formula & symmetry & case & experimental value & method & remark & result \\
\hline
Sn2Si3 & C2/m & - & - & PET-OMat-S (machine-learned potential) & - & volume 26 Å³/atom \\
rhombohedral PtTe & R-3m, rhombohedral & -2.4% strain applied along the [1-100] axis & PtTe (R-3m): highest zone-centre phonon = 185.1 cm⁻¹ (film, Raman) & rVV10 & without LO-TO splitting & highest zone-center phonon frequency 163 cm-1 \\
Cu6MgAl & P-6m2 & - & - & DFT-PBEsol & - & volume 12 Å³/atom \\
tetragonal BaCuInSi2 & I-4m2, tetragonal & - & - & DFT-HSE06 & - & volume 22 Å³/atom \\
PtPd3 & I4/mmm & - & - & EAM (force field) & - & energy relative to the Pm-3m structure -2.00 meV/atom \\
LuMoN3 & Ama2 & - & - & DFT-PBEsol & without LO-TO splitting & highest zone-center phonon frequency 907 cm-1 \\
hexagonal MgPb5 & P-62m, hexagonal & - & - & TM & - & volume 28 Å³/atom \\
Zn6TiO8 & Fm-3m & -1.5% uniaxial strain along [111] & - & r2SCAN+D3(BJ)-ATM & - & mean electronic relative permittivity 4.699; long-wavelength refractive index (mean over directions) 2.168; birefringence (extraordinary less ordinary index) -0.016 \\
rhombohedral CaIn2TiO6 & R3, rhombohedral & under 3 GPa & - & MACE-MPA-0+D3(BJ) (machine-learned potential) & - & volume 12 Å³/atom \\
Sn3Si5GeC3 & Cm & +3% biaxial strain in the (001) plane, other dimensions held & - & DFT-r2SCAN & - & calculated band gap 0.0 eV \\
thortveitite-type indium digermanate & C2/m, monoclinic & - & band gap = 4.43 eV & DFT-HSE06 & - & calculated band gap 3.9 eV \\
tetragonal TaPt & P4/nmm, tetragonal & - & - & RPA@r2SCAN & - & formation energy -0.7 eV/atom \\
tetragonal KRbNa2S2 & P4mm, tetragonal & - & - & SOGGA11 & - & volume 31 Å³/atom \\
trigonal ScTlGeI6 & P312, trigonal & - & - & MGGAC & - & hole mass (harmonic mean over directions) 2.213 m_e \\
Pt3Ag2Cu & P-3m1 & +2% uniaxial strain along [11-20] & - & DFT-HSE06 & - & calculated band gap 0.0 eV \\
tetragonal NiCu4 & I4/m, tetragonal & - & - & DFT-r2SCAN & - & lattice constant a 5.604 Å; lattice constant c 3.561 Å; density 9.292 g/cm³; mean distance to the nearest neighbour 2.500 Å; shortest distance from Cu to its first shell of neighbours 2.499 Å; longest distance from Cu to its first shell of neighbours 2.523 Å \\